crystal  space group  case  method  remark  average volume per atom [Å³ per atom]  experiment
Hg2CuBSe2S2  Pmn21, No. 31  -  GGA-PBEsol  -  20.4  -
AlGa3As4  Amm2, No. 38  -  PET-MAD-S 1.6 (machine-learned potential)  -  22.8  -
ZnCdSSe  P-6m2, No. 187  -  HISS+SOC  -  19.6  -
SnCaS3  Pnma, No. 62  -  r2SCAN meta-GGA  -  22.4  -
In2Ag2SeSTe2  C2, No. 5  -  MS-PBEl  -  30.3  -
Cu2TeI6  R-3, No. 148  -  rVV10  -  35.7  -
Sr2LuFeO6  Fm-3m  -  GGA-PBEsol  not the ground state  12.4  -
Ge2N2O  Cmc21  +2% uniaxial strain along [010]  GGA-PBEsol  -  14.0  unstrained Ge2N2O (Cmc21): volume = 13.68 Å³/atom (diffraction)
Y2RuAl  P4/mmm  -  GGA-PBEsol  -  21.0  -
ZnMg3O4  Pmmm, No. 47  -2% [010] uniaxial strain  GGA-PBEsol  -  9.4  -
1T-palladium ditelluride  -  -  PET-OMAD-S (machine-learned potential)  -  23.8  volume = 23.90 Å³/atom (113 K, diffraction)
BeCaSi2As4  I-4, No. 82  -  r2SCAN+rVV10  -  22.7  -